With r2SCAN+SOC, we obtain for HfMoN2 (010) (space group Pnma, orthorhombic) (slab thickness = 6.0 Å) (remark: doubtful: it includes the strain energy of another functional's geometry) a surface energy of 2.38 J/m2. With optPBE-vdW, we obtain for L12 TaRh3 (111) (space group Pm-3m, cubic) (slab thickness = 11.1 Å) a density of states within about 0.2 eV of the Fermi level of 0.839 states/eV per atom. Calculations on the (11-20) surface of HfTi3C2As2 (space group P3m1) (4.8 Å film) with r2SCAN+SOC (remark: doubtful: it includes the strain energy of another functional's geometry) yield a surface energy of 2.13 J/m2. With r2SCAN meta-GGA, we obtain for NaScP2S6 (space group Fdd2) a calculated widest gap near the Fermi level of 2.994 eV and a calculated gap between filled and empty levels of 2.994 eV. Calculations on nickel substituting for zirconium in zircon (ZrSiO4) (1 of 6 replaced) with DFT (PBEsol) yield a substitution energy of 12.86 eV. Calculations on RhAu3Cu4 (100) (space group C2/m, monoclinic) (slab thickness = 8.0 Å) with r2SCAN meta-GGA yield a surface energy of 1.54 J/m2. With DFT-LDA, we obtain for TaNb2Al9 (100) (space group C2/m, monoclinic) (slab thickness = 8.6 Å) a density of states within about 0.2 eV of the Fermi level of 0.809 states/eV per atom. With SCAN+rVV10, we obtain for NaIrS2 (11-20) (space group P-3m1, trigonal) (slab thickness = 9.1 Å) an ionization energy of 4.68 eV. Calculations on Si substituting for In in CuAu-ordered CuInS2 (space group P-4m2) (1 in 8) with DFT-LDA (remark: doubtful: it includes the strain energy of another functional's geometry) yield a substitution energy of 1.09 eV. Calculations on CuInSn2 (110) (space group P4/mmm, tetragonal) (slab thickness = 11.3 Å) with HSEsol yield a density of states within about 0.2 eV of the Fermi level of 0.400 states/eV per atom. Calculations on Hf substituting for Zn in ZnTe (space group F-43m) (25% Hf) with DD-r2SCANH (remark: doubtful: the k-mesh, or the interpolation on it, may be too coarse) yield a calculated widest gap near the Fermi level of 1.960 eV, a net spin moment of the cell of 0.250 μB and a largest spin moment on one atom of 0.025 μB. In experiments on undoped ZnTe (F-43m), the band gap is 2.39 eV (2 K). Calculations on LaIrCoO6 (space group P312, trigonal) with CHGNet 0.3.0 (machine-learned potential) yield a volume of 13.0 Å³/atom. With r2SCAN meta-GGA, we obtain for a neutral aluminum vacancy (next to 4 Co and 4 Ni) in Co2PtNi2Al5 (space group P4mm, tetragonal) (cell size N_atoms = 40) a mean outward shift of the defect site's first shell of neighbours of -0.037 Å and a largest shift of a host atom of 0.069 Å. Calculations on the (11-20) surface of ZrTiC2 (space group R-3m) (8.0 Å film) with HSE06 hybrid DFT yield a density of states within about 0.2 eV of the Fermi level of 0.252 states/eV per atom. With DFT-LDA, we obtain for a neutral indium interstitial in ordered In0.125Al0.875N (space group Cm, monoclinic) (cell size N_atoms = 32) a calculated widest gap near the Fermi level of 1.539 eV and a calculated gap between filled and empty levels of 0.000 eV. With HSE06 hybrid DFT, we obtain for CeGa2 (space group P6/mmm, hexagonal) a calculated band gap of 0.00 eV. In the lab, it shows a band gap of 0 eV (AlB2 type, a metal, no gap).